DFT results

PBE+D3(BJ) gives Ge2SSe3 (P3m1, trigonal) a volume per atom of 21.6 Å³ per atom. DFT (PBEsol) predicts that otavite (CdCO3) has a calculated Eg of 2.48 eV. DFT (r2SCAN) gives MnGa2As3O12 (C2, monoclinic) a magnetization M of 0.22 μ_B/atom. DFT (PBEsol) predicts that MnFePdNi9 (P4mm, tetragonal) has a ΔHf of -0.04 eV per atom. DFT (PBE) predicts that Mg4ZnO5 (I4/m, tetragonal) (remark: doubtful) has a hole eff. mass (directional harmonic avg.) of 2.581 mₑ. PET-MAD-S 1.6 (machine-learned potential) predicts that KSn2AsBr2 (P-6m2, hexagonal) (remark: without LO-TO splitting) has a highest optical phonon frequency at Γ of 189 1/cm. DFT (PBEsol) predicts that ScTaC2 (R-3m, rhombohedral) has a D(E) averaged from about 0.2 eV below to about 0.2 eV above EF of 0.148 states/eV per atom. DFT (PBEsol) gives delafossite CuAlO2 (R-3m, rhombohedral) a volume per atom of 9.9 Å³ per atom. In the lab, CuAlO2 (R-3m) shows a volume of 10.04 Å³/atom (diffraction). hybrid DFT (HSE06) predicts that V4AlSe8 (F-43m) (on the lattice of V4AlS8) has a magnetization M of 0.38 μ_B/atom. Stillinger-Weber (force field) predicts that wurtzite ZnS (-2.4% (0001) biaxial strain) has a volume per atom of 19.4 Å³ per atom. In the lab, unstrained ZnS (P63mc) shows a volume of 19.81 Å³/atom (diffraction). DFT (PBE) predicts that NaInO2 (R-3m, rhombohedral) (under an applied pressure of 5 GPa) has a unit-cell edge length a of 3.238 Å, a c-axis lattice parameter of 16.21 Å, a ρ_calc of 5.747 g/cm^3, a mean nearest-neighbour distance of 2.260 Å, a smallest first-neighbour distance of sodium of 2.412 Å and a maximum distance from Na to its first-shell neighbors of 2.412 Å. In the lab, NaInO2 (CsCl2I type, R-3m) at ambient pressure shows a = 3.235, c = 16.35 Å. PET-MAD-S 1.6+D3(BJ) (machine-learned potential) predicts that rutile MgF2 (P42/mnm) has an E − E(Pa-3) of -49.67 meV per atom. DFT (PBE) predicts that Ti4PtSi3 (Pm, monoclinic) (uniaxial strain ∥ [001]: +1.5%) has a maximum distance from Pt to its first-shell neighbors of 2.843 Å and a mean transverse strain ε_trans of -0.492 %. LAK gives Zr4Ru2N (Fd-3m) a volume per atom of 17.5 Å³ per atom. DFT (PBE) gives a nanosheet of Mo2S3Se (+1.5% uniaxial strain along the shortest lattice vector) a hole eff. mass (directional harmonic avg.) of 2.908 mₑ, a strain energy of 2.296 meV per atom and an in-plane uniaxial stress (+ tensile, − compressive) of 1.669 N/m. DFT (PBEsol) predicts that In3Ga2P5 (R3m, rhombohedral) (-1.5% (0001) biaxial strain) has a unit-cell edge length a of 3.970 Å, a c-axis lattice parameter of 49.97 Å, a ρ_calc of 4.665 g/cm^3, a mean nearest-neighbour distance of 2.415 Å, a smallest first-neighbour distance of indium of 2.486 Å and a maximum distance from In to its first-shell neighbors of 2.541 Å. DFT (PBE) gives InGaAl2N4 (Cm, monoclinic) (+1.6% (001) biaxial strain) a calculated Eg of 1.72 eV. MACE-MPA-0 (machine-learned potential) gives InGa2AlP4 (Pm, monoclinic) (uniaxial strain ∥ [001]: +1%) a strain energy of 0.711 meV per atom and a σ (uniaxial, tension positive) of 1.021 GPa. rev-vdW-DF2 gives ZrW2S6 (P-3m1, trigonal) a D(E) averaged from about 0.2 eV below to about 0.2 eV above EF of 0.335 states/eV per atom. DFT (PBEsol) gives SrCdZnAs2 (P3m1, trigonal) (+1% (0001) biaxial strain) (remark: without LO-TO splitting) a highest optical phonon frequency at Γ of 185 1/cm. DFT (PBE) predicts that rhombohedral MoS2 has a calculated Eg of 0.76 eV. CHGNet 0.3.0 (machine-learned potential) predicts that CuGaS2 (P4/mmm) (+3% uniaxial strain along [001]) has a volume per atom of 16.7 Å³ per atom. As measured, unstrained CuGaS2 (I-42d) has a volume of 18.72 Å³/atom (diffraction). optB88-vdW predicts that ScBN2 (Pmmn, orthorhombic) has a D(E) averaged from about 0.2 eV below to about 0.2 eV above EF of 0.165 states/eV per atom. DFT (PBEsol) predicts that NaLiBi2Hf4O12 (Pm, monoclinic) has a me* of 0.87 mₑ. DFT (PBEsol) predicts that Sn2GeSiO8 (C2) (-1% biaxial strain in the (001) plane) has a unit-cell edge length a of 6.969 Å, a lattice constant b of 6.957 Å, a c-axis lattice parameter of 7.700 Å, a ρ_calc of 4.146 g/cm^3, a mean nearest-neighbour distance of 1.742 Å and a smallest first-neighbour distance of silicon of 1.639 Å. RPBE gives LiNbO2S (Cc, monoclinic) a calculated Eg of 0.77 eV. MACE-MPA-0 (machine-learned potential) gives CdBi2O6 (P4_2/mnm, tetragonal) a volume per atom of 14.7 Å³ per atom. In the lab, CdBi2O6 (P321) shows a volume of 13.93 Å³/atom (diffraction). optB88-vdW gives Ba4Nb2O9 (P6_3/m, hexagonal) (+2.4% (0001) biaxial strain, out-of-plane dimension fixed) a calculated minimum direct band gap of 3.586 eV. vdW-DF-cx gives PbZnS2 (P-6m2, hexagonal) (cell parameters taken from SnZnS2) a calculated Eg of 0.58 eV. DFT (r2SCAN) gives SnSi7C8 (P3m1) a ΔHf of -0.14 eV per atom. DFT (PBE) gives Li2BiAsF12 (P-1, triclinic) (uniaxial strain ∥ [001]: +1%) a maximum distance from Li to its first-shell neighbors of 2.146 Å and a mean transverse strain ε_trans of -0.104 %. DFT (PBEsol) predicts that GeSi4C4Sn (Imm2, orthorhombic) (-1.5% (001) biaxial strain) has an avg. in-plane stress (+ = tension) of -4.422 GPa.